Calculated properties

Task: estimate the r²SCAN result for AlB2-type TiB2.
Answer: V/N 8.5 Å³ per atom
Experimentally, it has a volume of 8.59 Å³/atom (diffraction).